DFT results

- Cs2PbZn2Te4 (space group C2/m): r2SCAN bulk modulus 22 GPa
- InO4P (space group I4_1/amd): PBEsol bulk modulus 150 GPa; vs measured: InO4P (Cmcm): bulk modulus = 97 GPa (powder, synchrotron XRD in a diamond anvil cell)
- AuRhTi (space group C2/c): HSE06 bulk modulus 198 GPa
- MoN2V (space group Amm2): PBEsol bulk modulus 371 GPa
- ordered InSe2.5S0.5 (space group P1): HSE06+D3(BJ) bulk modulus 25 GPa
- CdBe3STe3 (space group R3m): PET-MAD-S 1.6 (machine-learned potential) bulk modulus 56 GPa
- Mn3Si (space group Pm-3m): HSE06 (remark: doubtful) bulk modulus 72 GPa
- As2Cl2Hg3 (space group P-1): rVV10 bulk modulus 23 GPa
- ordered Mg0.4Zn0.6S0.4Te0.6 (space group R3m): PET-OMat-S (machine-learned potential) bulk modulus 44 GPa
- PdS2Ti (space group R-3m): PET-OMat-S (machine-learned potential) bulk modulus 78 GPa
- half-Heusler MgPtSb (space group F-43m): PET-OMAD-S (machine-learned potential) bulk modulus 95 GPa
- ordered LiAlSe0.5Te1.5 (space group C2): PET-MAD-S 1.6 (machine-learned potential) bulk modulus 31 GPa